Computed values

B3PW91 gives SnSi3CGe3 (Cm) ((001) biaxial strain, ε = +1.5%) a calculated Eg^dir of 1.068 eV. Measurements on AgInSe2 (chalcopyrite, I-42d) find a band gap of 1.24 eV (direct). HSE06 predicts that CuAu-ordered AISe has a calculated Eg^dir of 0.710 eV. HSE06@PBE gives Na3OCl (Pm-3m) (+2% biaxial strain in the (111) plane, other dimensions held) a calculated Eg^dir of 3.520 eV. HSE06 predicts that Sr2TiSnO6 (P4/mmm) (at the lattice parameters of Ba2TiSnO6) has a calculated Eg^dir of 3.648 eV. GW (G0W0@PBE) gives rhombohedral K2Sn2O3 a calculated Eg^dir of 2.003 eV. PBE0 gives LaTeCl (P4/nmm) (-3.6% uniaxial strain along [110], other dimensions held) a calculated Eg^dir of 1.646 eV. HSE06@PBE predicts that BaC2 (R-3m) has a calculated Eg^dir of 3.185 eV. PBE0 gives ZrPtSe4 (P2/m) (-1.5% uniaxial strain along [100]) a calculated Eg^dir of 1.454 eV. HSE06@PBE predicts that MgZn2S3 (P3m1) has a calculated Eg^dir of 3.526 eV. Experiment gives Zn0.75Mg0.25S (alloy, P63mc) a band gap of 3.95 eV (film, 300 K, optical transmission). GLLB-SC gives MgZn3S4 (Pm) (+1.2% axial strain in the [010] direction) a calculated Eg^dir of 4.038 eV. GW (G0W0@LDA) gives tetragonal lead(II) titanate (P4mm) ((001) biaxial strain, ε = +0.5%) a calculated Eg^dir of 4.424 eV. PBE predicts that SnSi7C8 (P3m1) (-2% uniaxial strain along [0001]) has a calculated Eg^dir of 2.732 eV.